Compound, Space group, System, expt., Method, Remark, Result
YNi4Si, Cmmm, -, -, HSE06 hybrid DFT, -, lowest zone-center optical phonon frequency (negative if imaginary) 103.7 cm-1
CdZn3S4, R3m, at 0.5 GPa, "Cd0.25Zn0.75S (alloy, P63mc): band gap = 3.2 eV (film, optical absorption)", r2SCAN meta-GGA, -, calculated Eg^dir 2.074 eV
Sc₂ZrPt₃, Immm, -, -, r2SCAN meta-GGA, without LO-TO splitting, highest-frequency Γ mode without LO–TO splitting 226 cm-1
wolframite InTaO₄, P2/c, biaxially strained by -0.5% in the (001) plane, -, PET-OMat-S (machine-learned potential), -, lowest zone-center optical phonon frequency (negative if imaginary) 102.9 cm-1
Ti2Pt2GeSi, R3m, -, -, PET-OMat-S (machine-learned potential), -, lowest zone-center optical phonon frequency (negative if imaginary) 81.30 cm-1
LaMo2Si2N, I4/mmm, -, -, SevenNet-l3i5 (machine-learned potential), -, heat of formation -0.61 eV per atom
Mg₅ZnO₆, P-4m2, -, -, PET-OMAD-S (machine-learned potential), -, volume per atom 14.6 A^3/atom
Zn₃CdTe₄, Amm2, -, -, SOGGA11, -, highest zone-center phonon frequency of the computed cell 196.3 cm-1; formation energy referenced to the P42/mnm phases of ZnTe and CdTe 12.21 meV atom⁻¹
MgTiO₃, R3c, at the lattice parameters of MgSnO₃, unstrained MgTiO3 (R-3): band gap = 3.7 eV (298 K), HSE06 hybrid DFT, -, calculated Eg^dir 5.143 eV
rhombohedral LaGaO₃, -, -, -, r²SCAN+D3(BJ), -, one-third of the trace of the high-frequency dielectric tensor 4.641; long-wavelength index of refraction (isotropic average) 2.154; extraordinary minus ordinary refractive index -0.051
Cu₂HgSiS₄, Pc, +4.5% [001]/[010] shear strain, -, DFT (PBEsol), -, ΔE vs. the undeformed cell 3.287 meV atom⁻¹; shear stress 1.242 GPa
LiIn2AsS2, I-4m2, -, -, DFT (PBEsol), -, hole effective mass (harmonic mean over directions) 0.255 m_0; polycrystalline shear modulus in the Voigt-Reuss-Hill approximation 19.59 GPa; VRH Young's modulus 51.05 GPa; elastic constant C11 88.53 GPa; elastic constant C12 22.32 GPa
NbVAu₂, P4/mmm, biaxially strained by -1.5% in the (110) plane, -, HSE03, -, lowest zone-center optical phonon frequency (negative if imaginary) 77.55 cm-1
ScPt2Al3, P6/mmm, -, -, DFT (PBEsol), -, bulk modulus B0 145 GPa
Mg₃Ca, Pm-3m, at the lattice parameters of Mg₃Y, -, rMS-RPBEl, -, electronic DOS in a window of about ±0.2 eV centered on the Fermi energy 0.586 states/eV per atom
MgCd₂Te₃, P3m1, -, -, DFT-LDA, -, calculated Eg 0.83 eV